TiVO₄ (Pmmm)
functional: r2SCAN
DOS within ~0.4 eV of E_F: 0.311 states/eV per atom
spin polarization P close to the Fermi level: 99.63 %
maximum atom-resolved spin moment: 1.098 μ_B

Pt (Fm-3m)
functional: LDA
bulk modulus B_0: 302 GPa
experimental value: bulk modulus = 274.1 GPa (single crystal, 300 K, inelastic X-ray scattering)

KPbAs (P6₃/mmc)
functional: WC
calculated electronic band gap: 0.00 eV

ZrPt₂NiSi₄ (Pm), uniaxial [001] strain of +2.4%
functional: PBEsol
volume per atom: 15.3 Å³ per atom

Cd₃Mg₂Se₄Te (Cm)
functional: PBE
electron band mass: 0.12 m₀

KLuS2 (R-3m), at 0.5 GPa
functional: PBE
unit-cell parameter a: 3.963 angstrom
length of lattice vector c: 21.97 angstrom
crystal density: 4.637 g/cm^3
mean nearest-neighbor separation: 2.830 angstrom
minimum first-shell coordination distance d_min of Lu: 2.715 angstrom
maximum first-shell Lu–neighbour separation r_max: 2.715 angstrom
experimental value: KLuS2 (α-NaFeO2 type, R-3m) at ambient pressure: a = 3.947, c = 21.79 Å (X-ray diffraction)

HfZr₃O₈ (Pmm2), under biaxial strain of +1.5% in the (010) plane, other dimensions fixed
functional: PBE
strain energy: 5.279 meV atom⁻¹
avg. in-plane stress (+ = tension): 4.661 GPa

BeGeBi₂ (R3m)
functional: PBEsol
enthalpy of formation: 0.34 eV atom⁻¹